Simulation summary

gadolinium orthoferrite (space group Pnma) | AM05 | Gd spin magnetic moment m<sub>s</sub>: 6.78 Bohr magnetons | Fe spin magnetic moment m<sub>s</sub>: 2.52 Bohr magnetons
RbCuZrSe<sub>3</sub> (space group Cmcm, #63) | hybrid DFT (HSE06) | calculated VBM–CBM gap: 1.05 eV; vs measured: band gap = 0.95 eV (diffuse reflectance)
Cs<sub>2</sub>CuNbSe<sub>4</sub> (space group Fddd, #70) | DFT (r2SCAN) | unit cell dimension b: 14.746 angstrom | c: 25.791 angstrom; vs measured: a = 5.804, b = 14.486, c = 25.418 Å (293 K, diffraction, on the paper's own axes)
TaCl<sub>3</sub> (tantalum trichloride) (space group C2/m, #12) | vdW-DF-cx | lattice parameter a: 6.116 angstrom | unit cell dimension b: 9.765 angstrom | c: 6.437 angstrom | lattice angle β: 106.16 deg
goslarite (ZnSO<sub>4</sub>·7H<sub>2</sub>O) | PBE0 | lattice parameter a: 6.761 angstrom | unit cell dimension b: 11.921 angstrom | c: 12.136 angstrom
Sr<sub>2</sub>CuO<sub>2</sub>Cl<sub>2</sub> (strontium copper oxychloride) (space group I4/mmm, #139) | r2SCAN+rVV10 | formation energy: -2.46 eV per atom
PbFeO(BO<sub>3</sub>) (space group Pnma, #62) | B3LYP | calculated minimum direct band gap: 3.52 eV
γ′-Fe4N (space group Pm-3m) | AM05 | Fe spin magnetic moment m<sub>s</sub>: 2.98 Bohr magnetons; vs measured: ordered moment = 2.98 μB (γ' antiperovskite, for Fe, corner site Fe I)
Cs<sub>2</sub>MgSn<sub>3</sub>Se<sub>8</sub> (space group P2<sub>1</sub>2<sub>1</sub>2<sub>1</sub>, #19) | r2SCAN+D3 | formation energy: -0.89 eV per atom
Ca<sub>2</sub>N (dicalcium nitride) (space group R-3m, #166) | DFT-PBEsol | lattice parameter a: 3.557 angstrom | c: 19.052 angstrom; vs measured: a = 3.627, c = 18.972 Å (298 K, diffraction)
Ca2Ge (space group Pnma) | DFT-PBEsol | lattice parameter a: 7.522 angstrom | unit cell dimension b: 4.802 angstrom | c: 8.960 angstrom; vs measured: a = 7.734, b = 4.834, c = 9.069 Å (diffraction, on the paper's own axes)
Tl<sub>2</sub>CeP<sub>2</sub>S<sub>7</sub> (space group P2<sub>1</sub>/c, #14) | revPBE+D3 (remark: D3 may have made this false; it relaxed far from the starting structure) | formation energy: -0.82 eV per atom
fluorite CdF2 (space group Fm-3m) | PET-MAD, Reuss's bound at 300 K, on a structure that the potential relaxed and DFT didn't | K<sub>0</sub>: 103 GPa; vs measured: bulk modulus = 105.4 GPa (fluorite, 295 K, adiabatic, ultrasonic pulse)
Sm<sub>2</sub>O<sub>3</sub> (samarium oxide) (space group C2/m, #12) | HSEsol | formation energy: -3.62 eV per atom; vs measured: formation enthalpy = -433.9 kcal/mol (monoclinic, 298.15 K)
Ag<sub>2</sub>PdO<sub>2</sub> (space group Immm, #71) | PBE0 | formation energy: -0.23 eV per atom
Ba<sub>2</sub>BiFeS<sub>5</sub> (space group Pnma, #62) | PBE+U | lattice parameter a: 12.260 angstrom | unit cell dimension b: 8.914 angstrom | c: 9.102 angstrom; vs measured: a = 12.096, b = 8.893, c = 8.824 Å (orthorhombic Pnma, powder, 300 K, synchrotron XRPD Rietveld, on the paper's own axes)